{"formula": "Zn2SnSiN4", "sg": "I-4", "xc": "r²SCAN", "refractive indices for light polarised (along c)": 2.392}
{"formula": "Al3O3(PO4)", "sg": "R3m", "xc": "r²SCAN", "refractive indices for light polarised (across c)": 1.677, "refractive indices for light polarised (along c)": 1.667}
{"formula": "lead aluminate (PbAl2O4)", "sg": "Ama2", "experiment": "PbAl2O4 (phase not stated): refractive index 1.91 (at 589 nm, in the basal plane), refractive index 1.85 (at 589 nm, along c)", "xc": "r²SCAN", "refractive indices for light polarised (along a)": 1.875, "refractive indices for light polarised (along b)": 1.841, "refractive indices for light polarised (along c)": 1.877}
{"formula": "orthorhombic zinc silicon nitride", "sg": "Pna2_1", "experiment": "ZnSiN2 (Pna21): refractive index 2.18 (film, at 676.4 nm, in the basal plane, TM guided mode, assumed to be n_y), refractive index 2.205 (film, at 676.4 nm, along c, TE max guided mode, assumed to be n_z)", "xc": "r²SCAN", "refractive indices for light polarised (along a)": 2.169, "refractive indices for light polarised (along b)": 2.198, "refractive indices for light polarised (along c)": 2.209}
{"formula": "GaSi3C3N", "sg": "Pm", "xc": "r²SCAN", "refractive indices for light polarised (along b)": 2.484, "refractive indices for light polarised (at θ = 2° from z and φ = 0° from x)": 2.490, "refractive indices for light polarised (at θ = 88° from z and φ = 180° from x)": 2.543}
{"formula": "HfTi2Pd4Sb4", "sg": "I-42m", "xc": "r²SCAN", "refractive indices for light polarised (across c)": 4.399, "refractive indices for light polarised (along c)": 4.385}
{"formula": "LiKSi2O5", "sg": "P2_1", "experiment": "LiKSi2O5 (phase not stated): refractive index 1.54 (at 589 nm, greatest principal value)", "xc": "r²SCAN", "refractive indices for light polarised (at θ = 54° from z and φ = 0° from x)": 1.542, "refractive indices for light polarised (at θ = 36° from z and φ = 180° from x)": 1.552, "refractive indices for light polarised (along b)": 1.555}
{"formula": "GaAlO3", "sg": "Pna21", "xc": "r²SCAN", "refractive indices for light polarised (along a)": 1.870, "refractive indices for light polarised (along b)": 1.864, "refractive indices for light polarised (along c)": 1.839}
{"formula": "TbKP4O12", "sg": "P2_1", "xc": "r²SCAN", "refractive indices for light polarised (at θ = 49° from z and φ = 0° from x)": 1.618, "refractive indices for light polarised (at θ = 41° from z and φ = 180° from x)": 1.625}
{"formula": "Be2SeS", "sg": "P-4m2", "xc": "r²SCAN", "refractive indices for light polarised (across c)": 2.297, "refractive indices for light polarised (along c)": 2.298}
{"formula": "BaSrAl4O8", "sg": "Imm2", "xc": "r²SCAN", "refractive indices for light polarised (along a)": 1.696, "refractive indices for light polarised (along b)": 1.708, "refractive indices for light polarised (along c)": 1.691}
{"formula": "6H-carborundum", "sg": "P6_3mc", "experiment": "refractive index 2.6411 (6H, at 616 nm, in the basal plane, prism), refractive index 2.69 (6-layer polytype, at 589.3 nm, along c)", "xc": "r²SCAN", "refractive indices for light polarised (across c)": 2.562, "refractive indices for light polarised (along c)": 2.601}
{"formula": "CdGeN2", "sg": "I-42d", "xc": "r²SCAN", "refractive indices for light polarised (across c)": 2.512, "refractive indices for light polarised (along c)": 2.490}
{"formula": "lithium strontium orthosilicate (Li2SrSiO4)", "sg": "P3_121", "xc": "r²SCAN", "refractive indices for light polarised (across c)": 1.681, "refractive indices for light polarised (along c)": 1.686}
{"formula": "AlGaZnF6", "sg": "P312", "xc": "r²SCAN", "refractive indices for light polarised (across c)": 1.542, "refractive indices for light polarised (along c)": 1.549}
{"formula": "ordered Sn0.25Ge0.25Si0.5", "sg": "I-42d", "xc": "r²SCAN", "refractive indices for light polarised (across c)": 3.777, "refractive indices for light polarised (along c)": 3.762}
{"formula": "CaZn2Si2O7·H2O", "sg": "Aea2", "experiment": "CaZn2Si2O7(H2O) (junitoite): refractive index 1.664 (at 589 nm)", "xc": "r²SCAN", "refractive indices for light polarised (along a)": 1.683, "refractive indices for light polarised (along b)": 1.682, "refractive indices for light polarised (along c)": 1.690}